formula  space group  functional  average volume per atom [Å³/atom]  lab value
CuSbTeSe  Pnma, #62  HSE06+D3  25  -
MgSn₂WO₆  R3, #146  DFT-r2SCAN  16  -
norbergite-type Al₃BO₆  -  DFT-r2SCAN  8  -
ScAlO₃ (scandium aluminate)  R3̄, #148  DFT-HSE06  10  ScAlO3 (Pnma): volume = 9.30 Å³/atom (283 K, diffraction)
Fe₂RuTe₆  P3̄1m, #162  DFT-r2SCAN  22  -
BaSiO3  C2/c  DFT-r2SCAN  17  -
MgAl(BO₃)(CO₃)  P2/c, #13  r²SCAN+rVV10  8  -
K₂Au  Fm3̄m, #225  DFT-r2SCAN  42  -
Li₂MgSe₂  P3m1, #156  r²SCAN+rVV10  20  -
Cu₂CdGeSeS₃  Cm, #8  DFT-r2SCAN  21  -
C15 CaAl2  Fd-3m  DFT-r2SCAN  21  volume = 21.49 Å³/atom (diffraction)
AuI  Cmcm  r²SCAN+D4  35  AuI (P42/ncm): volume = 32.48 Å³/atom (diffraction)